r2SCAN predicts that the (010) surface of orthorhombic ZrCoGe (zirconium cobalt germanide) (Pnma, #62) (3.9 Å film) has a calculated energy band gap of 0.00 eV.
HSE06 gives Zn on the Ga site (site 3 of 4) in rhombohedral Ga4In3P5As2 (R3m, #160) (1 in 12) (remark: doubtful: it includes the strain energy of another functional's geometry) a substitutional energy of 0.94 eV.
mBEEF predicts that As on the Se site (next to 3 Cd and 1 Mg) in tetragonal MgCd6ZnSe8 (magnesium cadmium zinc selenide) (I-4m2, #119) (1 in 16) (remark: doubtful) has a calculated widest band gap in the vicinity of the Fermi level of 0.957 eV.
r2SCAN gives the (100) surface of orthorhombic Sc-Nb-Pt-Sn compound ScNbPt2Sn2 (Pmn2_1, #31) (8.8 Å film) a surface energy γ of 1.78 J/m2.
r2SCAN gives orthorhombic HfSb3 (hafnium antimonide) (Cmcm, #63) a Debye characteristic temperature from elastic data of 260.6 K.
HSE06 gives O substituting for N (site 4 of 4) in GaAl3N4 (Cc) (1 in 16) a calculated widest band gap in the vicinity of the Fermi level of 3.655 eV and a calculated occupied-unoccupied gap of 0.000 eV. In experiments on Al0.75Ga0.25N (alloy, wurtzite, P63mc), the band gap is 5.25 eV (film, 300 K, deep-UV photoluminescence).
r2SCAN+D4 predicts that P on the In site in cubic indium(III) nitride (1 in 16) (remark: doubtful) has a substitutional energy of 0.23 eV.
PBEsol predicts that Sb substituting for Ni in Ni (Fm-3m) (1 in 27) has an electronic density of states near the Fermi level (within about 0.4 eV) of 1.499 states/eV per atom, a spin polarisation near the Fermi level of -55.50 % and a largest local spin magnetic moment μ_spin of 0.626 μB.
r2SCAN+SOC predicts that a neutral Zn vacancy defect in tetragonal Pt-Pd-Zn compound Pt9Pd2Zn (P4/mmm, #123) (48-atom cell) has an electronic density of states near the Fermi level (within about 0.4 eV) of 1.126 states/eV per atom.
PBEsol gives Al3GaBP5 (Cm) a direction-averaged hole mass mh (harmonic mean) of 0.297 m0, a Hill-averaged shear modulus GH of 55.60 GPa, a Young's modulus (Voigt–Reuss–Hill average) of 139.6 GPa, a maximum zone-centre phonon frequency ω_max of the modelled cell of 671.6 cm-1, an enthalpy of mixing ΔH_mix from the Imm2 end members Al3B2P5 and Al3Ga2P5 of 17.90 meV/atom and a νH of 0.255.
HSE06 predicts that the (010) surface of Pb3SSe2 (C2/c) (19.2 Å film) has a calculated energy band gap of 0.67 eV.
HSE06 gives As on the S site (next to 3 Cd and 3 Pb) in rhombohedral CdPb3S2Se2 (R3m, #160) (1 in 8) (remark: doubtful: a hybrid seldom loses a moment, so this one has probably kept a false state from its start) a calculated widest band gap in the vicinity of the Fermi level of 0.877 eV, a calculated occupied-unoccupied gap of 0.000 eV, a net magnetic moment of the simulation cell (spin only) of 0.000 μB and a largest local spin magnetic moment μ_spin of 0.000 μB.
r2SCAN gives orthorhombic V-Mo compound VMo2 (Cmcm, #63) a volume per atom of 14.8 Å³ per atom.
HSE06 gives the (110) surface of Ta2Ni5 (Ibam) (11.0 Å film) a calculated energy band gap of 0.00 eV.
PBEsol predicts that the (010) surface of orthorhombic ordered Hf0.25Ti0.75Si (Pmc2_1, #26) (10.1 Å film) has an electronic density of states near the Fermi level (within about 0.2 eV) of 0.760 states/eV per atom.
GFN1-xTB (tight binding) gives rhombohedral Pd-W compound PdW15 (R-3m, #166) (far pair) (remark: doubtful: it includes the strain energy of another functional's geometry) a pair association energy (negative favors association) of 0.077 eV.
SevenNet-0 (machine-learned potential) gives orthorhombic Fe-Cu-Pt-Pd compound FeCuPt3Pd4 (Fmm2, #42) a compression modulus of 166 GPa.
PBEsol predicts that the (11-20) surface of rhombohedral CsSmS2 (cesium samarium sulfide) (R-3m, #166) (4.2 Å film) has a mean distance to the closest neighbouring atom of 2.832 Å, a film thickness measured between the outermost atomic centers of 2.716 Å and a shortest interatomic distance of 2.632 Å.
HSE06 predicts that the (100) surface of orthorhombic perovskite scandium aluminate (5.2 Å film) has a calculated direct gap Eg,dir of 4.598 eV.
SCAN+rVV10 gives a neutral H interstitial in Ta2O5 (Cmcm) (42-atom cell, O-rich) (remark: doubtful: it includes the strain energy of another functional's geometry) a formation energy E_f of 0.34 eV.
PBEsol gives orthorhombic Ru2Ni3AlSi4 (ruthenium nickel aluminum silicide) (Cmmm, #65) a formation energy from the elements of -0.58 eV per atom.
LDA gives Li on the Hg site in monoclinic HgZn2S3 (mercury zinc sulfide) (P2_1, #4) (1 in 4) (remark: doubtful: it includes the strain energy of another functional's geometry) a substitutional energy of -1.19 eV.
vdW-DF2 gives a freestanding sheet of tetragonal ytterbium oxybromide (YbOBr) (P4/nmm, #129) (3 layers) (remark: 4f levels left out) a conduction band minimum below the vacuum level of 3.51 eV.
r2SCAN gives the (10-11) surface of rhombohedral Nb-Rh compound Nb7Rh6 (R-3m, #166) (8.9 Å film) an electronic density of states near the Fermi level (within about 0.2 eV) of 1.114 states/eV per atom.
MS-B86bl predicts that a neutral Ru vacancy defect in tetragonal Ru-Ni-Zn compound RuNi6Zn (P4/mmm, #123) (32-atom cell, from the pure elements) (remark: doubtful: it includes the strain energy of another functional's geometry) has a formation energy E_f of 0.48 eV.
r2SCAN predicts that Mo on the W site in monoclinic W-Al compound WAl5 (C2/c, #15) (1 in 6) has an electronic density of states near the Fermi level (within about 0.4 eV) of 0.251 states/eV per atom.
r2SCAN gives Cl on the F site in tetragonal Ag2SrBaTe2F2 (P4mm, #99) (1 in 8) a substitutional energy of 2.65 eV.
r2SCAN+rVV10 predicts that the (110) surface of tetragonal CuCa3N2O (P4/mmm, #123) (4.9 Å film) has a surface energy γ of 0.89 J/m2.
r2SCAN predicts that W3CrB4 (Imm2) has an a of 3.073 Å, a b lattice parameter of 3.088 Å, a unit-cell parameter c of 16.63 Å, a density ρ of 13.61 g/cm3, a mean distance to the closest neighbouring atom of 2.063 Å and a shortest interatomic distance of 1.842 Å.
HSE06 predicts that I on the Te site (next to 2 In, 1 La and 3 Sr) in monoclinic Sr2LaInTe4 (strontium lanthanum indium telluride) (P2/m, #10) (1 in 16) (remark: doubtful) has a net magnetic moment of the simulation cell (spin only) of 0.000 μB and a largest local spin magnetic moment μ_spin of 0.000 μB.
r2SCAN predicts that Hf on the In site in cubic Au-In compound AuIn2 (Fm-3m, #225) (3.12% Hf) (remark: doubtful) has an electronic density of states near the Fermi level (within about 0.4 eV) of 0.292 states/eV per atom.
r2SCAN+SOC predicts that tetragonal Pd-Au-In compound Pd2AuIn (P4/mmm, #123) has an electronic density of states near the Fermi level (within about 0.4 eV) of 0.209 states/eV per atom.